Calculated properties

Task: estimate the r²SCAN+U result for tripotassium hexafluorocobaltate (K$_3$CoF$_6$) [P$\bar{1}$, no. 2].
Answer: calculated density 3.18 g/cm3 and decomposition energy ΔE$_d$ (compound minus competing phases) 6 meV per atom
In the lab, K3CoF6 (phase not stated) shows a density of 3.11 g/cm³.

Q: What does r²SCAN+rVV10 give for FeBa$_3$S$_5$ [P$\bar{6}$, no. 174]?
A: The V/N is 24.6 Å^3/atom.
Experimentally, FeBa3S5 (Pnma) has a volume of 27.94 Å³/atom (diffraction).

Q: What does HSE06 give for EuSiP$_2$O$_8$ [P$\bar{3}$, no. 147]?
A: The V/N is 11.6 Å^3/atom.

Q: What does r²SCAN give for ULi$_2$S$_3$ [C2/m, no. 12] (remark: the magnetic order is undecided)?
A: The magnetic moment per atom is 0.33 μB per atom.

Q: What does r²SCAN give for Ni$_2$TiB$_2$C [I4/mmm, no. 139]?
A: The calculated density is 5.77 g/cm3, the decomposition energy ΔE$_d$ (compound minus competing phases) is 279 meV per atom, the cohesion energy is 5.98 eV per atom and the Fermi-level density of states is 0.68 per eV per atom.

Task: estimate the r²SCAN+rVV10 result for ThSr$_3$As$_2$Te$_2$ [R$\bar{3}$m, no. 166].
Answer: calculated density 5.71 g/cm3, decomposition energy ΔE$_d$ (compound minus competing phases) 30 meV per atom and cohesion energy 4.71 eV per atom

Task: estimate the r²SCAN result for Hg$_2$La [P6/mmm, no. 191].
Answer: maximum magnetic moment on an individual atom 0.12 μ_B, magnetization 0.03 T, Fermi-level spin polarization magnitude 22 % and E(lowest non-FM order) − E(FM) 7 meV per magnetic atom

Q: What does r²SCAN give for BiBaNa [F$\bar{4}$3m, no. 216]?
A: The calculated density is 4.72 g/cm3, the decomposition energy ΔE$_d$ (compound minus competing phases) is 80 meV per atom and the cohesion energy is 2.69 eV per atom.

Task: estimate the r²SCAN result for diyttrium triselenide (Y$_2$Se$_3$) [Pnma, no. 62] (NM calculation).
Answer: calculated smallest direct band-gap energy E$_g$,dir 0.76 eV

Task: estimate the r²SCAN result for Pt$_3$Ni$_4$Nb$_2$Ti [Cm, no. 8].
Answer: heat of formation -0.56 eV per atom

Task: estimate the r²SCAN+U result for Mn(PF6)F [Imma].
Answer: calculated smallest direct band-gap energy E$_g$,dir 5.09 eV

Q: What does r²SCAN+rVV10 give for La$_6$N$_2$TeI$_2$ [C2/m, no. 12]?
A: The calculated density is 6.64 g/cm3, the decomposition energy ΔE$_d$ (compound minus competing phases) is 9 meV per atom, the cohesion energy is 5.04 eV per atom and the Fermi-level density of states is 0.31 per eV per atom.

Q: What does PBE give for Na3Ir4Si4 [I-43m]?
A: The calculated density is 7.77 g/cm3, the decomposition energy ΔE$_d$ (compound minus competing phases) is -1 meV per atom, the cohesion energy is 5.12 eV per atom and the Fermi-level density of states is 0.45 per eV per atom.

Q: What does PBEsol, at 300 K with vibrations give for Sc3Pt3BeSi2 [P-62m]?
A: The atomic volume at 300 K with phonon contributions (PBEsol) is 15.48 Å^3/atom.

Q: What does r²SCAN give for Zr3Be2C4 [R-3m]?
A: The shear modulus is 181 GPa and the E is 428 GPa.

Task: estimate the r²SCAN result for gadolinium orthovanadate (GdVO$_4$) [P3$_1$21, no. 152].
Answer: maximum magnetic moment on an individual atom 6.88 μ_B, magnetization 0.84 T and E(lowest non-FM order) − E(FM) 1 meV per magnetic atom

Task: estimate the r²SCAN+U result for CsNa2FeF6 [R-3].
Answer: heat of formation -2.88 eV per atom

Task: estimate the r²SCAN result for Rh$_{12}$Fe$_3$Ce [I4/mmm, no. 139].
Answer: V/N 14.2 Å^3/atom

Q: What does r²SCAN give for AlCuHf [Cmcm, no. 63]?
A: The calculated density is 9.43 g/cm3, the cohesion energy is 5.02 eV per atom and the Fermi-level density of states is 0.52 per eV per atom.

Task: estimate the r²SCAN+rVV10 result for tetragonal AuCsCl$_3$ perovskite.
Answer: V/N 29.1 Å^3/atom
Experiment gives it a volume of 30.49 Å³/atom (diffraction).

Q: What does PBE give for Ta2MoB2 [P4/mbm]?
A: The magnetic moment per atom is 0.00 μB per atom.

Q: What does r²SCAN give for yttrium nickel borocarbide (YNi$_2$B$_2$C) [I4/mmm, no. 139]?
A: The calculated density is 6.18 g/cm3, the decomposition energy ΔE$_d$ (compound minus competing phases) is -29 meV per atom, the cohesion energy is 6.13 eV per atom and the Fermi-level density of states is 0.55 per eV per atom.

Task: estimate the r²SCAN+rVV10 result for ZrMgK$_2$S$_4$ [P2/m, no. 10].
Answer: V/N 22.8 Å^3/atom

Q: What does r²SCAN give for LaPS [Pnma, no. 62]?
A: The V/N is 23.4 Å^3/atom.

Q: What does r²SCAN give for SnTi$_4$B$_4$S [R3m, no. 160]?
A: The calculated density is 5.36 g/cm3, the cohesion energy is 5.98 eV per atom and the Fermi-level density of states is 0.38 per eV per atom.

Task: estimate the r²SCAN result for RuLa$_3$ [Pnma, no. 62].
Answer: magnetic moment per atom 0.00 μB per atom

Q: What does r²SCAN+rVV10 give for SnMgCs$_2$S$_4$ [C2, no. 5]?
A: The heat of formation is -1.26 eV per atom.

Task: estimate the r²SCAN+U+V result for Mn2CrI6 [P21/c] (element: Cr).
Answer: average linear-response Hubbard U (r2SCAN) 5.07 eV and r2SCAN linear-response inter-site V averaged over the ligands 0.03 eV

Task: estimate the r²SCAN result for Mn$_3$Ca$_2$Sb$_2$O$_{12}$ [R$\bar{3}$, no. 148].
Answer: heat of formation -2.17 eV per atom

Task: estimate the r²SCAN result for ε-iron(III) oxide-hydroxide.
Answer: calculated density 4.46 g/cm3, decomposition energy ΔE$_d$ (compound minus competing phases) 7 meV per atom and cohesion energy 4.61 eV per atom
As measured, FeO(OH) (goethite (α), Pnma) has a density of 4.3 g/cm³.

Task: estimate the HSE06 result for Cs2PdI5Br [I4mm].
Answer: calculated VBM–CBM gap 0.45 eV

Q: What does r²SCAN+rVV10 give for K2Co4As2Cl [Cmmm] (remark: the magnetic order is undecided)?
A: The maximum magnetic moment on an individual atom is 1.75 μ_B, the magnetization is 0.39 T, the Fermi-level spin polarization magnitude is 22 % and the E(lowest non-FM order) − E(FM) is 0.0 meV per magnetic atom.